Simulation summary

At the r2SCAN meta-GGA level, Ba2CuNi3P8 (P-4m2) (-3.6% uniaxial strain along [110], other dimensions held) shows a density of states within about 0.4 eV of the Fermi level of 0.309 states/eV per atom, an energy relative to the unstrained cell of 12.89 meV/atom and a uniaxial stress, positive in tension of -6.580 GPa. According to GGA-PBEsol, Ba2AuAg3Ge4 (P-4m2) (at 6 GPa) has a volume of 20.8 Å³ per atom. At the rVV10 level, UNTe (P4/nmm) shows a lattice constant a of 3.907 Å, a lattice constant c of 8.512 Å, a density of 9.704 g/cm³ and a mean distance to the nearest neighbour of 2.611 Å. Experimentally, it has a = 3.929, c = 7.617 Å (diffraction) and a density of 10.24 g/cm³ (PbFCl type, measured directly, not X-ray density, direct density measurement). According to r²SCAN+D3(BJ), GaAs5Se6Te3 (P3m1) (+1.5% biaxial strain in the (0001) plane) has a strain normal to the (0001) plane of -1.739 %. According to GGA-PBEsol, wurtzstannite Cu2ZnGeS4 (-0.8% uniaxial strain along [010]) has a hole mass (harmonic mean over directions) of 0.344 m_e, an energy relative to the unstrained cell of 0.388 meV/atom and a uniaxial stress, positive in tension of -0.771 GPa. According to PBEsol+DMFT, TiWMn (I4mm) has a largest lasting moment of a d shell in the paramagnet of 0.090 μB, a largest instantaneous moment of a d shell of 1.849 μB and a mass enhancement of the quasiparticles of 1.157. According to DFT-LDA, In2TeS4 (C2/m) has an energy of formation of -0.43 eV per atom. At the RPA@r²SCAN level, Mn5Pt (Pmmm) shows an energy of formation of 0.01 eV per atom. According to PET-OMat-S (machine-learned potential), Pu3Ge (P4mm) (remark: doubtful) has a bulk modulus of 37 GPa. At the HSE06 hybrid DFT level, MgGeO3 (R3) (-3.6% biaxial strain in the (0001) plane, other dimensions held) shows a mean distance to the nearest neighbour of 1.861 Å, a shortest distance from O to its first shell of neighbours of 1.820 Å and a longest distance from O to its first shell of neighbours of 2.092 Å. According to HISS, Ta6O (C2/m) has a volume of 16.3 Å³ per atom. According to r2SCAN meta-GGA, Rh5Co (P-3m1) (-0.5% biaxial strain in the (0001) plane) has a net moment of 0.44 μB per atom. At the r2SCAN meta-GGA level, CsBiH (C2/m) shows a mean distance from the Bi site to its first shell of neighbours of 1.831 Å. According to HSE06+D3(BJ), MoZrV2Se8 (P2/m) (at 1 GPa) has a largest spin moment on one atom of 1.448 μB. At the TPSS level, Sr2Zn4Ga3Sn (P-4m2) shows a density of states within about 0.2 eV of the Fermi level of 0.351 states/eV per atom. According to HSE06 hybrid DFT, CaAg2S2 (I41/amd) (on the lattice of SrAg2S2) has a computed band gap of 2.95 eV.